Simulation summary

According to SevenNet-0 (machine-learned potential), trigonal Li3LaPSb (P3m1) (lattice fixed to that of Li3LaPAs) (remark: without LO-TO splitting) has a maximum zone-center phonon frequency (no LO-TO splitting) of 389 cm^-1.
At the r2SCAN+rVV10 level, Cd4Te3S (Cm) shows a formation energy of -0.55 eV atom⁻¹.
At the PBEsol level, RuAl (P4/mmm) (on the lattice of RuNi) (remark: without LO-TO splitting) shows a maximum zone-center phonon frequency (no LO-TO splitting) of 407 cm^-1.
At the PBEsol level, BaPtSb (P-6m2) shows a formation energy of -0.91 eV atom⁻¹.
At the PBE level, tetragonal Ta3TiVC5 (I4mm) shows a density of states within about 0.2 eV of the Fermi energy of 0.407 states/eV per atom.
At the PET-OMat-S (machine-learned potential) level, NbSiC2 (P3m1) (+0.8% biaxial strain in the (0001) plane) shows a volume of 12.6 Å^3/atom.
At the PBE level, monoclinic CaGa2Al2 (C2/m) shows a theoretical electronic band gap of 0.00 eV.
According to MACE-MPA-0 (machine-learned potential), orthorhombic YZrNO2 (Pmma) has a frequency of the lowest Γ-point optical mode (negative values denote imaginary frequencies) of -280.9 cm^-1.
According to HSE06, tetragonal YSc2N3 (P4/mmm) has a theoretical minimum direct energy gap of 0.972 eV.
According to SevenNet-0 (machine-learned potential), monoclinic Y4Bi2NbSbS14 (C2/m) has a frequency of the lowest Γ-point optical mode (negative values denote imaginary frequencies) of -71.04 cm^-1.
At the PBE level, orthorhombic HfSnO4 (Cmmm) (biaxial ε_∥ = +1.6%, (100) plane) shows an electron effective mass m* of 0.31 m0.
According to PBE, hexagonal Ru5Rh (P-6m2) has a density of states within about 0.2 eV of the Fermi energy of 0.885 states/eV per atom.
According to LDA, orthorhombic ordered Ge0.5Si0.5C (Pmm2) has a volume of 11.5 Å^3/atom.
At the Stillinger-Weber (force field) level, CdZnTe2 (P63mc) shows a volume of 31.0 Å^3/atom.
At the MACE-MPA-0 (machine-learned potential) level, orthorhombic GeTiO4 (Cmmm) shows a volume of 10.2 Å^3/atom.
According to PBE+D3(BJ), hexagonal bismuth tellurium chloride (BiTeCl) (P63mc) (biaxial ε_∥ = +0.8%, (0001) plane) (remark: doubtful) has a mean high-frequency relative permittivity of 9.513 and a long-wavelength index of refraction (isotropic average) of 3.084.
According to PBEsol, NbTaN2 (P-3m1) has a bulk resistivity × MFP, directional mean of 16.09 10⁻¹⁶ Ω m², an in-plane ρλ product of 15.66 10⁻¹⁶ Ω m², a Poisson's ratio from the Hill-averaged bulk and shear moduli of 0.250, a longitudinal sound speed in the polycrystalline material of 7.220 km s⁻¹, a speed of sound (shear waves, polycrystal) of 4.167 km s⁻¹ and a θ_D from the mean sound velocity of 626.6 K.
At the PBEsol level, orthorhombic Li2HSCl (Imma) shows a formation energy of -1.18 eV atom⁻¹.
According to PET-OMAD-S (machine-learned potential), trigonal Hg3Zn3SeTe5 (P3m1) (biaxial ε_∥ = +0.5%, (0001) plane) has a volume of 30.5 Å^3/atom.
At the PBE level, cubic Hf4CN3 (Pm-3m) shows a theoretical density of 13.43 g/cm^3, a ⟨d_NN⟩ of 2.281 Å, an a-axis length of 4.562 Å and an avg. NN distance at the Hf site (6 neighbors) of 2.281 Å.
According to PBE, hexagonal LiAlPCl (P63mc) (remark: doubtful: it includes the strain energy of another functional's geometry) has a formation energy of -0.27 eV atom⁻¹.
At the PBE level, orthorhombic RhCo3 (Cmmm) shows a density of states within about 0.2 eV of the Fermi energy of 1.323 states/eV per atom, a mean carrier speed at the Fermi energy of 2.838 10⁵ m/s, a degree of spin polarisation around E_F of -57.83 % and a maximum site-projected spin moment of 1.846 μB.
According to r2SCAN, cubic Ti3AlN (Pm-3m) (biaxial ε_∥ = +0.75%, (001) plane) has a strain energy of 0.442 meV atom⁻¹ and a mean in-plane normal stress in the tension-positive convention of 0.643 GPa.
According to PET-OMAD-S (machine-learned potential), monoclinic PbBi (C2/m) (uniaxial [100] strain of -0.5%) (remark: doubtful: it relaxed to a cell whose proportions differ from the given one's by over 8%) has a volume of 32.9 Å^3/atom.
According to PET-OMat-S (machine-learned potential), rhombohedral Hf2Ti2CrC5 (R-3m) (biaxial ε_∥ = -1%, (0001) plane) has a strain energy of 3.298 meV atom⁻¹ and a mean in-plane normal stress in the tension-positive convention of -4.902 GPa.
According to r2SCAN+rVV10, triclinic SnSiGeO6 (P1) (biaxial ε_∥ = -3%, (001) plane) has a theoretical electronic band gap of 3.67 eV.
According to LDA, wurtzite boron monophosphide (P63mc) (remark: without LO-TO splitting) has a maximum zone-center phonon frequency (no LO-TO splitting) of 824 cm^-1. Experimentally, BP (zinc blende, F-43m) has a highest zone-centre phonon of 794 cm⁻¹ (300 K, Raman scattering).
According to r2SCAN, tetragonal perovskite barium metatitanate (uniaxial [100] strain of -1%) has a theoretical density of 5.978 g/cm^3, a ⟨d_NN⟩ of 2.080 Å, a d_max from O to its first coordination shell of 1.998 Å and a mean transverse strain ε_trans of 0.442 %. Experimentally, unstrained BaTiO3 (P4mm) has a density of 6 g/cm³ (300 K).
According to WC, Ca2Mn3O8 (C2/m) has a maximum site-projected spin moment of 2.710 μB. Measurements on Ca2Mn3O8 (C2/m) find an ordered moment of 2.5 μB (for Mn, 4 K, neutron powder diffraction).
According to GFN1-xTB (tight binding), an isolated sheet of molybdenum(IV) selenide (MoSe2) (-2% in-plane biaxial strain) has a strain energy of 7.925 meV atom⁻¹ and a mean normal membrane stress (tension positive) of -2.014 N/m.
According to r2SCAN, trigonal ordered Hg0.25Zn0.75S (P3m1) (+1.12% [1-100]/[11-20] shear strain) has a theoretical electronic band gap of 1.15 eV.
According to PBE, rhombohedral Mo2RhCoAl4 (R-3m) (external pressure of 12 GPa) (remark: doubtful) has a degree of spin polarisation around E_F of -55.99 %.